Computed values

DFT-r2SCAN gives Sc5NbCo6 [Immm] a volume of 15.3 Å³ per atom.

r²SCAN+rVV10 predicts that Sr2Eu2P2O [I4/mmm, no. 139] has a volume of 25.0 Å³ per atom.

DFT-r2SCAN predicts that CsCl-type CeHg [Pm-3m] has a volume of 28.6 Å³ per atom. Experiment gives it a volume of 27.61 Å³/atom (diffraction).

DFT-r2SCAN gives TmNi4Au [F-43m, no. 216] a volume of 13.5 Å³ per atom.

DFT-r2SCAN gives Sr2Au2Ga3 [C2/m, no. 12] a volume of 24.6 Å³ per atom.

DFT-r2SCAN predicts that osmium sesquisilicide [Pbcn, no. 60] has a volume of 14.0 Å³ per atom. Experiment gives it a volume of 13.74 Å³/atom (diffraction).

DFT-r2SCAN gives SnP4O12 [C2/c] a volume of 11.9 Å³ per atom.

DFT-r2SCAN gives La2NiRh4Ge3 [P-4m2, no. 115] a volume of 18.2 Å³ per atom.